Calculated properties

[HSE06 hybrid DFT] KBiF4 (I41/amd): atomic volume = 16.4 Å³ per atom
[r2SCAN meta-GGA] In4AuAs5 (Imm2): ρ_calc = 6.193 g/cm³, mean distance to the closest neighbouring atom = 2.591 angstrom, a = 4.309 angstrom, cell length b = 21.43 angstrom, length of lattice vector c = 5.987 angstrom, mean nearest-neighbour (NN) distance of arsenic for a coordination number of 4 = 2.621 angstrom
[optB88-vdW] Sn2Ge5Pb (R3m, no. 160): ΔHf = 0.13 eV atom⁻¹
[r2SCAN meta-GGA] NaLiTe (sodium lithium telluride) (Pnma, no. 62): atomic volume = 24.5 Å³ per atom [lab value: volume 25.07 Å³/atom (diffraction)]
[r2SCAN meta-GGA] Ag2ZnSiO4 (I-42m, no. 121): atomic volume = 12.8 Å³ per atom [lab value: Ag2ZnSiO4 (Pc): volume 12.98 Å³/atom (diffraction)]
[HSE06 hybrid DFT] intermetallic YZrIn (P6_3/mmc, no. 194): bulk modulus B0 = 77 GPa
[HSE06 hybrid DFT] CsRbLi2I4 (Imm2): theoretical band gap = 4.59 eV
[DFT (PBEsol)] YRhTe (F-43m) (remark: without LO-TO splitting): ω_max(Γ) = 188 cm^-1
[PET-MAD-S 1.6 (machine-learned potential)] LiBO2 (I-42d): lattice thermal conductivity at room temperature, averaged over x, y and z = 31.79 W/(m K), κL (⊥ c, 300 K) = 33.26 W/(m K), κL,c(300 K) = 28.85 W/(m K), Tr(κL)/3 at room temperature with zero isotopic mass variance = 32.89 W/(m K)
[HSE06 hybrid DFT] Mg4ZnS2Se3 (Imm2, no. 44), +1.5% equibiaxial strain in (001), other strain components zero: theoretical band gap = 3.48 eV
[PET-MAD-S 1.6 (machine-learned potential)] Li3F2Cl (P-3m1, no. 164): shear modulus (VRH average) = 26.51 GPa, Hill-averaged Young's modulus = 68.11 GPa, second-order elastic constant C11 = 101.3 GPa, second-order elastic constant C12 = 42.61 GPa, second-order elastic constant C13 = 22.97 GPa, second-order elastic constant C33 = 96.90 GPa
[HSE06+D3] WMoSe4 (Cm), at 4 GPa: a = 12.53 angstrom, cell length b = 3.233 angstrom, length of lattice vector c = 5.599 angstrom, ρ_calc = 8.822 g/cm³, mean distance to the closest neighbouring atom = 2.495 angstrom, smallest first-neighbour distance of tungsten = 2.493 angstrom
[PET-OMAD-S (machine-learned potential)] WAg3 (Pmmm) (remark: without LO-TO splitting): ω_max(Γ) = 185 cm^-1
[PET-OMat-S (machine-learned potential)] Ca2LaNi (P4mm): second-order elastic constant C44 = 11.38 GPa, ν_VRH = 0.314, polycrystalline longitudinal sound velocity = 3.467 km s⁻¹, polycrystalline shear wave velocity = 1.806 km s⁻¹, Debye temperature from elastic constants = 191.6 K
[r2SCAN meta-GGA] CuAl3As2Se2 (P-4m2, no. 115): ΔHf = -0.68 eV atom⁻¹
[r2SCAN meta-GGA] AgInSnTe2Se2 (P1, no. 1): atomic volume = 32.0 Å³ per atom